Computed values

crystal & space group & system & method & remark & result & experimental value \\
\hline
FeC2N2S2 & C2/m & -0.75% uniaxial strain along [100] & rVV10 & not the ground state & net moment 0.57 μB per atom & - \\
NaLiBe2P2 & P-3m1 & - & PET-OMAD-S (machine-learned potential) & without LO-TO splitting & top optical phonon 662 cm⁻¹ & - \\
orthorhombic MgCdSeS & Pmm2 & - & r2SCAN & - & highest zone-centre vibration of the computed cell 275.9 cm⁻¹; energy of mixing from MgCdS2 and MgCdSe2 in the Pmmn structure 18.30 meV/atom & - \\
tetragonal MgCdSi$_2$P$_4$ & I-4 & (001) in-plane biaxial strain of +2.4% & r2SCAN & - & volume 21.3 Å³ per atom & - \\
cubic perovskite BaMoO3 & Pm-3m & +1% uniaxial strain along [001] & HSE12s & - & volume 12.8 Å³ per atom & - \\
hexagonal MoN (molybdenum nitride) & P6$_3$/mmc & (10-10) in-plane biaxial strain of +2.4% & r2SCAN & - & volume 10.3 Å³ per atom & unstrained MoN (P63mc): volume 10.01 Å³/atom (diffraction) \\
trigonal SnCdS$_2$ (tin cadmium sulfide) & P3m1 & - & HSE06 & without LO-TO splitting & top optical phonon 294 cm⁻¹ & - \\
RbK2OCl & P4/mbm & - & LDA (VWN) & - & mean electron mass 0.36 electron masses & - \\